Computed values

## Cs2HgPt (P-3m1)
r2SCAN meta-GGA results
net spin moment: 0.00 μB/atom

## IrMn4Pt3 (I4/mmm)
DFT (PBE) results
D_calc: 14.45 g cm⁻³
signed distance to the hull of all other phases (positive above): 26 meV/atom
atomization energy per atom: 5.35 eV per atom
total DOS at the Fermi energy: 0.46 per eV per atom

## chromium(II) orthosilicate (Cr2SiO4) (Fddd)
r²SCAN+rVV10 results
net spin moment: 0.00 μB/atom

## BrIrTe (R3m)
r²SCAN+rVV10 results
formation energy per atom: -0.30 eV per atom

## CoFeK2O4 (P2221)
r²SCAN+U results
net spin moment: 0.00 μB/atom

## ordered BaHf0.5Zr0.5O3 (Fm-3m)
PBEsol, harmonic results
lowest zone-centre optic phonon wavenumber calculated with PBEsol (negative when imaginary): -56 1/cm
GGA-PBEsol frequency of the top Gamma-point phonon excluding the LO shift: 805 1/cm
PBEsol frequency of the softest cell-doubling mode (negative values denote imaginary modes): 60 1/cm
PBEsol minimum phonon frequency ω_min (negative if imaginary, otherwise set to 0): -56 1/cm
maximum phonon frequency (PBEsol): 805 1/cm
octahedral rotation mode frequency in PBEsol (negative values denote imaginary frequencies): -56 1/cm

## Co3Cr2Li4O10 (R-3m)
r2SCAN meta-GGA results
net spin moment: 0.26 μB/atom

## Na2Ni2O5Ti (Cm)
r²SCAN+U results
formation energy per atom: -2.02 eV per atom

## As2Co2MnTa (I-42d)
DFT (PBE) results
site magnetic moment (max.): 3.48 Bohr magnetons
Js: 0.51 T
abs((N_↑ − N_↓)/(N_↑ + N_↓)) at EF: 100 %
energy of the lowest non-ferromagnetic order relative to the ferromagnetic state: 70 meV per magnetic atom

## Cu2GeTeI2 (P3m1)
r²SCAN+rVV10 results
D_calc: 5.76 g cm⁻³
signed distance to the hull of all other phases (positive above): 85 meV/atom
atomization energy per atom: 3.06 eV per atom

## Mn3O8 (R-3m)
r²SCAN+U results
site magnetic moment (max.): 2.60 Bohr magnetons
Js: 0.48 T
abs((N_↑ − N_↓)/(N_↑ + N_↓)) at EF: 100 %
energy of the lowest non-ferromagnetic order relative to the ferromagnetic state: 50 meV per magnetic atom

## Mn4O8Sr (I4/m)
PBE+U results
net spin moment: 1.08 μB/atom

## Lu6Sb2V (P-62m), transition: Curie
PBE linear response results
Weiss constant θ from linear-response Jij: 253 K
width of the magnon spectrum calculated by linear response: 187 meV
spin-wave stiffness D from linear response: 527 meV Å²

## LaMgAg2 (Fm-3m)
r2SCAN meta-GGA results
net spin moment: 0.00 μB/atom

## NaRu2Si2 (I4/mmm)
r2SCAN meta-GGA results
net spin moment: 0.00 μB/atom

## Cs2MnO7P2 (Pmmn), bands: r2scan
r2SCAN meta-GGA results
bandwidth W of the frontier d manifold: 3.10 eV
largest transfer integral within the frontier d-band manifold: 0.150 eV
variation in orbital energy among the frontier d orbitals: 2.73 eV

## Ba2NbO6Rh (P-6m2)
r2SCAN meta-GGA results
first-step gravimetric CO2 capacity: 11.7 %

## AuClCsF2 (C2/m)
r²SCAN+rVV10 results
calculated energy band gap: 1.70 eV

## LaMn2Ni3 (Pmma)
r2SCAN meta-GGA results
net spin moment: 0.00 μB/atom

## KTaO2 (P63/mmc)
HSE06 hybrid DFT results
volume per atom: 12.5 Å3/atom

## barium sulfate (BaSO4) (I41/amd)
r2SCAN meta-GGA results
calculated energy band gap: 6.63 eV

## Li2N2Sn (P-3m1)
DFT (PBE) results
net spin moment: 0.00 μB/atom

## Hf3Pt15Sn2 (P4/mmm)
DFT (PBE) results
formation energy per atom: -0.80 eV per atom

## AlFe2Si2Y3 (Cmcm)
r2SCAN meta-GGA results
formation energy per atom: -0.48 eV per atom

## TlSe-type TlInS2 (I4/mcm)
r²SCAN+rVV10 results
volume per atom: 25.3 Å3/atom
expt.: TlInS2 (P63/mmc): volume 23.43 Å³/atom (diffraction)

## C2NiTh2 (I4/mmm)
r2SCAN meta-GGA results
shear modulus μ: 55 GPa
Young's modulus: 145 GPa

## Pb2IF3 (C2)
r2SCAN meta-GGA results
formation energy per atom: -2.09 eV per atom

## cesium hexafluorobismuthate (CsBiF6) (Fm-3m)
G₀W₀@r²SCAN (with r²SCAN's spin-orbit coupling added) results
calculated direct bandgap Eg,dir (G0W0 with SOC): 8.61 eV
calculated minimum direct gap minus fundamental gap from G0W0 with spin-orbit coupling: 0.03 eV

## Co3H5O9Se (Cm)
r²SCAN+U results
D_calc: 3.90 g cm⁻³

## AuCuI2 (Ibam)
r²SCAN+rVV10 results
D_calc: 7.02 g cm⁻³
signed distance to the hull of all other phases (positive above): 60 meV/atom
atomization energy per atom: 2.79 eV per atom

## ordered Rb0.5Na0.5MnO2 (P21)
r²SCAN+U+rVV10 results
net spin moment: 0.00 μB/atom

## Cu2HgO4 (I41/a)
DFT (PBE) results
volume per atom: 11.6 Å3/atom